Q: What does PBE give for BiVTe4 (space group P2/m) (-3.6% biaxial strain in the (001) plane, other dimensions held)?
A: The N(E) within ~0.2 eV of EF is 0.513 states/eV per atom, the DOS spin polarization near EF is 36.36 % and the maximum local spin moment is 1.055 μ_B.

Task: estimate the HSE06 result for an atomically thin sheet of GeBi2SeTe3 (remark: doubtful).
Answer: valence band maximum below the vacuum level 5.03 eV

Task: estimate the PBEsol result for B1 silver chloride (+1.6% (111) biaxial strain).
Answer: me* 0.26 m_e
In the lab, unstrained AgCl (Fm-3m) shows an electron mass of 0.43 m_e (polaron).

Task: estimate the PET-OMAD-S (machine-learned potential) result for HfTa2Nb2C5 (space group P1) (chemically ordered, P1).
Answer: enthalpy of formation -0.76 eV per atom

Q: What does PBEsol give for NbWO4 (space group I-4m2)?
A: The N(E) within ~0.2 eV of EF is 0.223 states/eV per atom.

Q: What does PET-MAD-S 1.6 (machine-learned potential) give for In4PSb3 (space group Pmm2)?
A: The bulk modulus K is 47 GPa.

Q: What does r²SCAN give for YZnTlC2 (space group P-4m2)?
A: The theoretical energy band gap is 0.00 eV.

Task: estimate the HSEsol result for KNiPS4 (space group P42/mnm) (+1% biaxial strain in the (001) plane).
Answer: theoretical energy band gap 2.86 eV

Q: What does GW (G₀W₀@PBE) give for ordered Sn0.5Si0.5O2 (space group Cmmm)?
A: The theoretical energy band gap is 4.17 eV.

Q: What does r²SCAN give for half-Heusler LuAuSn?
A: The average volume per atom is 24.0 Å³ per atom.
Measurements on it find a volume of 23.58 Å³/atom (diffraction).

Q: What does SevenNet-0+D3(BJ) (machine-learned potential) give for lead zirconate (space group P4mm) (+2.4% (100) biaxial strain)?
A: The energy difference ΔE with respect to the unstrained lattice is 10.81 meV/atom and the average in-plane stress (tensile positive) is 4.507 GPa.

Task: estimate the revTPSS result for NiAgAl2 (space group R-3m) (remark: doubtful: it includes the strain energy of another functional's geometry).
Answer: enthalpy of formation -0.22 eV per atom